Calculations on MnSbS₃ (R3̄) (-1.6% equibiaxial strain in (0001)) with rVV10 yield a mean atomic volume of 21 Å³ per atom. Calculations on PtSeTe (P3m1) with rev-vdW-DF2 yield a mean atomic volume of 23 Å³ per atom. Calculations on Li2AuIn (F-43m) with DFT (PBE) yield a mean atomic volume of 18 Å³ per atom. In the lab, Li2AuIn (F-43m) shows a volume of 16.90 Å³/atom (diffraction). Calculations on ordered Ta₀.₅Nb₀.₅Al₃ (C2) with DFT (PBEsol) yield a mean atomic volume of 16 Å³ per atom. Calculations on GeSi₂O₆ (C222) (+1.6% equibiaxial strain in (001)) with PET-MAD-S 1.6 (machine-learned potential) yield a mean atomic volume of 15 Å³ per atom. With MACE-MPA-0+D3(BJ) (machine-learned potential), we obtain for ordered Sn₀.₇₅Ge₀.₂₅Se₂ (P2/m) a mean atomic volume of 25 Å³ per atom. With RPBE, we obtain for the strontium titanium niobium oxide Sr₂TiNbO₆ (P4/mmm) (-3% equibiaxial strain in (001)) a mean atomic volume of 13 Å³ per atom. Calculations on PbZnSeTe (Pmm2) with DFT-LDA yield a mean atomic volume of 28 Å³ per atom. Calculations on SnSiGeO₆ (P1) (+1.6% equibiaxial strain in (010)) with rigid-ion Morse (force field) yield a mean atomic volume of 17 Å³ per atom. With PET-OMAD-S (machine-learned potential), we obtain for Na4AgAlSn2 (C2/m) (+1% uniaxial strain along [001]) a mean atomic volume of 26 Å³ per atom. Calculations on chromium diiodide (P2₁) with SevenNet-l3i5+D3(BJ) (machine-learned potential) yield a mean atomic volume of 31 Å³ per atom. Measurements on CrI2 (Cmc21) find a volume of 33.43 Å³/atom (diffraction). Calculations on NaLi₂Sc₃N₃Cl₃ (Cm) (+1.2% equibiaxial strain in (010)) with DFT (PBEsol) yield a mean atomic volume of 15 Å³ per atom. Calculations on HfZr2SnS8 (I-4) with DFT (PBEsol) yield a mean atomic volume of 20 Å³ per atom. With SevenNet-l3i5 (machine-learned potential), we obtain for Ba₂SbTaO₆ (Fm3̄m) (under 10 GPa) a mean atomic volume of 15 Å³ per atom. With DFT (PBE), we obtain for FeCo2Pd (P4mm) (+3.6% biaxial strain in the (110) plane) a mean atomic volume of 13 Å³ per atom. With DFT (PBEsol), we obtain for DyFePt₄ intermetallic (P6̄m2) a mean atomic volume of 17 Å³ per atom.